Simulation summary

In experiments on SiO2 (P42/mnm), the optical gap is 8.75 eV (single crystal, 290 K, optical absorption threshold). Calculations on low cristobalite (SiO2) with DFT (LDA) yield a computed E_g^dir of 5.581 eV.
Calculations on In4P3Cl3 in P-1, no. 2 (-1% biaxial strain in the (001) plane) with optB88-vdW yield an average DOS within approximately ±0.2 eV of the Fermi level of 0.384 states/eV per atom, an energy difference ΔE with respect to the unstrained lattice of 1.060 meV per atom and an average of the two in-plane principal stresses (tension taken as positive) of -0.672 GPa.
With DFT (PBEsol), we obtain for PbSi5N8 in Pm (remark: doubtful) a harmonic average of the effective mass of holes over crystal directions of 2.055 m0.
With DFT (r2SCAN), we obtain for SbBP2 in P3m1, no. 156 (remark: doubtful: it includes the strain energy of another functional's geometry) a formation energy of 0.3 eV per atom.
With PET-OMat-S (machine-learned potential), we obtain for Ni5PdFeMn in Amm2, no. 38 an atomic volume of 12 Å3/atom.
With DFT (PBEsol), we obtain for Y2AgGe2 in P4/mbm, no. 127 (+2% biaxial strain in the (100) plane) an atomic volume of 22 Å3/atom.
With revPBE, we obtain for ZnCdNiFe in Pmm2, no. 25 (-1.2% biaxial strain in the (001) plane) a computed energy gap of 0.0 eV.
Experiment gives BN (hexagonal (layered), P63/mmc) a smallest direct gap of 6.42 eV (film, 300 K, photocurrent excitation spectroscopy). Calculations on hexagonal BN (+1.6% uniaxial strain along [1-100]) with GW (G0W0@PBEsol) yield a computed E_g^dir of 5.058 eV.
With DFT (PBE), we obtain for a freestanding sheet of CoCdBr4 (+2% biaxial strain in its plane) a computed energy gap of 0.6 eV.
Calculations on CdGeAs2 in Cm, no. 8 with DFT (PBEsol) yield an average DOS within approximately ±0.4 eV of the Fermi level of 0.288 states/eV per atom and an E − E(I-42d ordering) of 110.3 meV per atom.
Calculations on Ni6Pt in R-3m, no. 166 (spins ferromagnetic) with DFT (PBE) yield a lattice parameter a of 2.584 Å, a c-axis length of 42.99 Å, a density of 10.97 g/cm^3 and an average nearest-neighbour interatomic distance of 2.489 Å.
Calculations on TiAg2BaSe4 in I222, no. 23 (-3% biaxial strain in the (010) plane) with DFT (PBEsol) yield an atomic volume of 25 Å3/atom.
With DFT (PBE), we obtain for AlBN2 in P-4m2, no. 115 (+2% biaxial strain in the (100) plane, other dimensions held) (remark: without LO-TO splitting) a highest optical phonon frequency at Γ of 895 cm-1.
Calculations on HfTiTe4 in P-3m1 (-0.5% uniaxial strain along [11-20]) with DFT (LDA) yield an average DOS within approximately ±0.2 eV of the Fermi level of 0.412 states/eV per atom.
Calculations on tetragonal BaTiO3 in P4mm with DFT (PBEsol) yield a lowest zone-center optical phonon frequency (negative if imaginary) of -118.6 cm-1.
Calculations on BiSn2Ni6Sb in Pmm2, no. 25 with MACE-MPA-0 (machine-learned potential) yield a Voigt–Reuss–Hill shear modulus of 45.98 GPa, an aggregate Young's modulus Y (VRH) of 121.5 GPa, a Hill-averaged Poisson ratio of 0.322, a longitudinal sound velocity v_l (polycrystalline) of 4.323 km s⁻¹, a transverse elastic wave velocity in the polycrystal of 2.216 km s⁻¹ and a Θ_D (elastic) of 291.3 K.
Calculations on a freestanding sheet of C (-1% biaxial strain in its plane) with TPSS yield a work function of 4.1 eV.
With DFT (PBE), we obtain for Mn3NiSb3As5 in Pm (remark: not the ground state) an atomic volume of 18 Å3/atom.
With MACE-MPA-0+D3(BJ) (machine-learned potential), we obtain for BiAlSc2O6 in R3, no. 146 (R3 order with 25% unlike pairs) an atomic volume of 12 Å3/atom.
Calculations on ordered Ga0.5Al0.5 in R-3m, no. 166 (+4.5% shear strain between [1-100] and [0001]) with DFT (r2SCAN) yield an average DOS within approximately ±0.2 eV of the Fermi level of 0.377 states/eV per atom, a Fermi velocity averaged over the Fermi surface of 15.01 10⁵ m/s, an energy difference ΔE with respect to the unstrained lattice of -0.408 meV per atom and a stress in shear of 0.244 GPa.
Calculations on MoHfS4 in Cm, no. 8 with DFT (LDA) yield an average DOS within approximately ±0.2 eV of the Fermi level of 0.510 states/eV per atom.
With EAM (force field), we obtain for AlCuPt2 in P4/mmm, no. 123 (+3% uniaxial strain along [110]) (remark: doubtful: it relaxed to a cell whose proportions differ from the given one's by over 8%) an atomic volume of 14 Å3/atom.
Measurements on Ga0.25Al0.75N (alloy, P63mc) find a band gap of 5.2 eV (film, doped, 295 K, photoluminescence). With HSE06@PBE, we obtain for ordered Ga0.25Al0.75N in Cm, no. 8 (-1% biaxial strain in the (001) plane) a computed energy gap of 5.0 eV.
With DFT (PBE), we obtain for PbAl2ZrO6 in I-42m an electron effective mass m* of 0.89 m0.
Calculations on AuPdCoFe3 in Amm2, no. 38 with DFT (PBEsol) yield a net spin moment of 1.7 μB per atom.
Calculations on Zr2BiKO6 in P4/mmm, no. 123 with CHGNet 0.3.0 (machine-learned potential) yield a lowest zone-center optical phonon frequency (negative if imaginary) of -200.5 cm-1.
Calculations on ordered Sn0.5Si0.5O2 in Cmmm, no. 65 (at 2 GPa) with rigid-ion Morse (force field) yield a lowest zone-center optical phonon frequency (negative if imaginary) of -209.0 cm-1.
Calculations on ordered Sn0.25Si0.75 in P3m1, no. 156 with DFT (PBEsol) yield a density of 3.622 g/cm^3, an average nearest-neighbour interatomic distance of 2.417 Å, a lattice parameter a of 4.014 Å, a c-axis length of 6.670 Å and a mean Sn-site bond distance (CN = 4) of 2.542 Å.
Calculations on a freestanding sheet of ZrSSe (+1.5% biaxial strain in its plane) with HSE06@PBE yield a computed E_g^dir of 2.432 eV.
Calculations on Lu2Si2O7 in Fd-3m, no. 227 with MS2 yield an electron effective mass m* of 1.18 m0.
With PBE+D3(BJ)+SOC, we obtain for hcp Au in P63/mmc (started as hcp) an average DOS within approximately ±0.2 eV of the Fermi level of 0.311 states/eV per atom and a Fermi velocity averaged over the Fermi surface of 12.22 10⁵ m/s.
With DFT (PBEsol), we obtain for ordered Si0.5Ge0.25Sn0.25 in Cm, no. 8 (-1% biaxial strain in the (001) plane) an average DOS within approximately ±0.4 eV of the Fermi level of 0.099 states/eV per atom, an energy difference ΔE with respect to the unstrained lattice of 2.657 meV per atom and an average of the two in-plane principal stresses (tension taken as positive) of -1.691 GPa.